compound & symmetry & system & theory & remark & result & experiment \\
\hline
Mg$_6$Zn$_3$HgS$_2$Te$_8$ & Cm, #8 & - & DFT-HSE06 & - & calculated smallest direct gap 1.377 eV & - \\
SnBiTe3 & R-3 & - & DFT-r2SCAN & - & calculated smallest direct gap 0.447 eV & - \\
Rb$_2$Sn$_3$Te$_5$ & C2/m, #12 & - & HISS & - & calculated smallest direct gap 0.727 eV; hole conductivity effective mass (directional harmonic mean) 0.567 m_e & - \\
C$_5$H$_8$NO$_3$PS & P2$_1$/c, #14 & pressurized to 1.5 GPa & HSE06+D3(BJ) & - & calculated smallest direct gap 3.689 eV & - \\
Hf4SnS3Se7 & P3m1 & -1.6% uniaxial strain along [1-100] & PBE0 & - & calculated smallest direct gap 2.474 eV & - \\
Sc$_2$GeO$_4$ & Fd$\bar{3}$m, #227 & - & DFT-r2SCAN & - & calculated smallest direct gap 2.788 eV & - \\
α-KrF$_2$ & - & pressurized to 1 GPa & DFT (LDA) & - & calculated smallest direct gap 2.835 eV & - \\
Be$_2$Sn$_2$P$_3$Sb & C2, #5 & keeping the Be$_2$Sn$_2$P$_3$As lattice & QSGW & - & calculated smallest direct gap 1.001 eV & - \\
CsNa$_2$AsO$_4$ & I$\bar{4}$2m, #121 & - & DD-RSH-CAM & - & calculated smallest direct gap 7.566 eV & - \\
delafossite CuGaO$_2$ & R$\bar{3}$m, #166 & uniaxial ε_[11$\bar{2}$0] = +1.5%, ε$_⊥$ = 0 & DFT-PBEsol & - & calculated smallest direct gap 1.573 eV & unstrained CuGaO2 (Pna21): band gap 1.47 eV (powder, diffuse reflectance absorption edge) \\
Hf$_4$ZrTiN$_4$O$_6$ & Cm, #8 & - & M06-2X & - & calculated smallest direct gap 6.724 eV; median optical transition energy 11.92 eV & - \\
Ge$_2$SiN$_4$ & I$\bar{4}$2d, #122 & uniaxial [001] strain of -1% & DFT-HSE06 & - & calculated smallest direct gap 4.446 eV; median optical transition energy 10.77 eV; E$_{strain}$ 0.755 meV atom⁻¹; longitudinal stress in uniaxial tension (+) or compression (−) -2.162 GPa & - \\
PbMgS2 & P3m1 & - & HSE06@PBE & - & calculated smallest direct gap 2.328 eV & - \\
Ga$_4$SiC$_4$ & P6$_3$mc, #186 & (0001) in-plane biaxial strain of +1.5%, no out-of-plane cell relaxation & DFT (LDA) & - & calculated smallest direct gap 1.765 eV & - \\
BiNbO4 & P-1 & -0.5% biaxial strain in the (010) plane & DFT-HSE06 & - & calculated smallest direct gap 3.761 eV & BiNbO4 (P-1): optical gap 3.36 eV (at an unstated temperature, by diffuse reflectance, on a polycrystal) \\
scheelite-type YVO4 & I41/a & +1.2% biaxial strain in the (100) plane & RS-DDH & - & calculated smallest direct gap 4.814 eV & unstrained YVO4 (I41/amd): band gap 3.5 eV (host of activated phosphor) \\
Ga$_5$AlP$_2$Sb$_4$ & C2, #5 & under biaxial strain of -2.4% in the (001) plane & B1WC & - & calculated smallest direct gap 1.225 eV & - \\
Ca$_4$Zr$_3$O$_{10}$ & I4/mmm, #139 & - & DFT-PBEsol & - & calculated smallest direct gap 3.374 eV & - \\
AlS2 & P-1 & - & DFT (LDA) & - & calculated smallest direct gap 1.319 eV & - \\
Mg$_3$Zn$_2$Se$_2$Te$_3$ & Imm2, #44 & - & DFT-HSE06 & - & calculated smallest direct gap 2.611 eV & - \\
Al$_6$GaP$_4$As$_3$ & R3m, #160 & under biaxial strain of +0.8% in the (0001) plane & WC & - & calculated smallest direct gap 1.692 eV & - \\
W$_3$CrO$_{12}$ & Cm, #8 & - & DFT-r2SCAN & doubtful: the cells may differ in a second way, such as a distortion that only some of them made, so their differences needn't come from the stated change & calculated smallest direct gap 1.438 eV & - \\
C$_8$H$_9$NSe & P$\bar{1}$, #2 & - & HSE06+D3(BJ) & doubtful: the cell isn't fully relaxed & calculated smallest direct gap 3.049 eV & - \\
Pb3Mg3S2Se4 & Cm & - & DFT-HSE06 & - & calculated smallest direct gap 1.884 eV & - \\